Computed values

Calculations on Mg6SSe3Te2 (P3m1) with r2SCAN yield a calculated smallest direct gap of 2.195 eV.
Calculations on ilmenite-type LiTaO3 with r2SCAN yield a calculated smallest direct gap of 4.959 eV. In experiments on LiTaO3 (R3c), the smallest direct gap is 4.9 eV (298 K).
Calculations on a sheet of HfS2 (+3% uniaxial strain in its plane, at right angles to a shortest lattice vector) with PBE yield a calculated smallest direct gap of 1.960 eV.
With revPBE, we obtain for ordered Na0.5K0.5Cl (P4/mmm) a calculated smallest direct gap of 4.761 eV.
Calculations on ordered Ge1.5Si1.5N4 (R-3m) with HSE06 yield a calculated smallest direct gap of 3.982 eV.
With r2SCANh, we obtain for AgCuCl2 (R3m) (at 6 GPa) a calculated smallest direct gap of 1.637 eV.
Calculations on SnGe3Si2N8 (Pm) (+1.2% biaxial strain in the (001) plane) with PBE yield a calculated smallest direct gap of 2.050 eV.
Calculations on baddeleyite (ZrO2) with PBE yield a calculated smallest direct gap of 3.753 eV. Experimentally, it has a smallest direct gap of 5.3 eV (monoclinic, electron energy loss spectroscopy).
Calculations on ordered Sc0.5Ga0.5N (R-3m) (-3% uniaxial strain along [11-20]) with LDA yield a calculated smallest direct gap of 2.597 eV.
With rVV10, we obtain for MgSn3O4 (P4mm) a calculated smallest direct gap of 1.810 eV.
Calculations on Sc2InAlO6 (R3) (-1% biaxial strain in the (0001) plane) with HSE06 yield a calculated smallest direct gap of 5.779 eV.
Calculations on WTeO6 (P4mm) with HSE06@PBE yield a calculated smallest direct gap of 2.920 eV.
Calculations on wurtzite BP with GW (G0W0 from PBE) yield a calculated smallest direct gap of 3.605 eV. Experimentally, BP (F-43m) has a smallest direct gap of 4.25 eV (film, photo- and electroreflectance).
Calculations on MgZn2O3 (P3m1) with HSE06@PBE yield a calculated smallest direct gap of 2.943 eV. When MgZn2O3 (alloy, P63mc) is measured, the band gap is 3.99 eV (film, optical transmission).
With r2SCAN+rVV10, we obtain for ordered Al0.5Ga0.5N (Pmma) a calculated smallest direct gap of 2.327 eV.
Calculations on ZnSnO2 (P4mm) with vdW-DF-cx yield a calculated smallest direct gap of 1.670 eV.
Calculations on LaAgO2 (R-3m) with PBE+D3(BJ) yield a calculated smallest direct gap of 3.208 eV.
Calculations on Ca2SnGeF8 (P4mm) (at 4 GPa) with GW (G0W0 from PBEsol) yield a calculated smallest direct gap of 5.543 eV.
Calculations on Ga2AlAs3 (P3m1) with HSE06@PBE yield a calculated smallest direct gap of 1.238 eV.
Calculations on ordered Si0.5Ge0.5 (P3m1) (-2% uniaxial strain along [0001]) with HSE06 yield a calculated smallest direct gap of 1.322 eV.
With PBEsol, we obtain for GaAl3PSb2As (Pm) a calculated smallest direct gap of 0.747 eV.
With GW (G0W0 from PBE), we obtain for W2SSeTe2 (P3m1) (-3% biaxial strain in the (0001) plane) a calculated smallest direct gap of 1.729 eV.
With HSE06, we obtain for HfPtS4 (P2/m) (+2% biaxial strain in the (100) plane, other dimensions held) a calculated smallest direct gap of 1.927 eV.
Calculations on ordered Na0.5Li0.5H (P4/mmm) (+2% biaxial strain in the (001) plane) with HSEsol yield a calculated smallest direct gap of 4.808 eV.
With PBE+D4, we obtain for AlN (Fm-3m) (-1.6% biaxial strain in the (111) plane) a calculated smallest direct gap of 6.151 eV. Experimentally, AlN (F-43m) has a smallest direct gap of 5.93 eV (film, spectroscopic ellipsometry).
With PBE0, we obtain for MgZnIn4O8 (F-43m) a calculated smallest direct gap of 3.723 eV.
With GW (G0W0 from PBE), we obtain for ordered Zr0.75Ti0.25O2 (I-42m) a calculated smallest direct gap of 5.212 eV.
With HSE06, we obtain for MgSnV2O8 (Amm2) a calculated smallest direct gap of 2.173 eV.
Calculations on Y2Sc4InN7 (I4mm) (+0.75% shear strain between [100] and [001]) with r2SCAN yield a calculated smallest direct gap of 0.529 eV.
Calculations on AuBr (P4_2/ncm) with r2SCAN+rVV10 yield a calculated smallest direct gap of 1.806 eV.
Calculations on ordered Hf0.5Zr0.5O2 (P-4m2) (+0.8% uniaxial strain along [110]) with WC yield a calculated smallest direct gap of 4.238 eV.
Calculations on Ge8SSe7 (Cm) with HSE06@PBE yield a calculated smallest direct gap of 1.514 eV.